Calculated properties

Within r²SCAN+U, MnHgTeO₆ (P3̄1c, #163) (remark: the magnetic order is undecided) is found to have a maximum local moment m_max of 2.63 μ_B, a saturation magnetic polarisation Js of 0.32 T and an E(lowest non-FM order) − E(FM) of 0.0 meV per magnetic atom.

Co₂Zr₆NaCsP₄S₄ (R3̄m, #166) was studied in DFT-r2SCAN, where its γ (most stable face and termination) equals 0.28 J/m² and its work function Φ for the most stable facet and termination equals 2.18 eV.

Within DFT-r2SCAN, Nb₂TiO₆ (P4₂/mnm, #136) is found to have a maximum local moment m_max of 0.38 μ_B, a saturation magnetic polarisation Js of 0.22 T, a magnitude of the spin polarization at the Fermi level of 54 % and an E(lowest non-FM order) − E(FM) of 7.2 meV per magnetic atom.

Within DFT-r2SCAN, δ′-strontium metasilicate (102̄) (P2₁/c, #14) is found to have a γ_surf of 0.9 J/m².

Within DFT-r2SCAN, ordered GaAs₀.₇₅P₀.₂₅ (P4̄3m, #215) is found to have an E_f of -0.5 eV per atom.

A (101̄4)-oriented surface of lead metaborate (PbB₂O₄) (R3c, #161) was studied in DFT-r2SCAN, where its γ_surf equals 0.3 J/m².

Within DFT-r2SCAN, Fe3CoAs8 (P2/m) is found to have an average volume per atom of 15 Å3/atom.

Measurements on Fe2LaAsN (Cmcm) find an ordered moment of 1.7 μB (for Fe, neutron powder diffraction at 300 K). Within DFT-r2SCAN, Fe₂LaAsN (Cmcm, #63) is found to have a maximum local moment m_max of 2.60 μ_B, a saturation magnetic polarisation Js of 0.00 T, a magnitude of the spin polarization at the Fermi level of 0.00 % and an E(lowest non-FM order) − E(FM) of -99 meV per magnetic atom.

Within DFT-r2SCAN, Ni3RhSe8 (R-3) is found to have a shear modulus of elasticity of 54 GPa and a Young's modulus of 131 GPa.

Within r²SCAN+rVV10, SnHg₄Se₆ (C222, #21) is found to have an average volume per atom of 29 Å3/atom.

Within DFT-r2SCAN, ordered Cs₀.₂₅Rb₀.₇₅ (P6₃/mmc, #194) (remark: the magnetic order is undecided) is found to have a net magnetic moment μ of 0.1 μ_B/atom.

Within DFT-r2SCAN, InKRb₂Sb₂ (Ibam, #72) is found to have a crystal density of 3.79 g/cm^3, a formation energy ΔEcp relative to the most competing phases of -17 meV/atom and a cohesive energy (E_coh) of 2.23 eV per atom.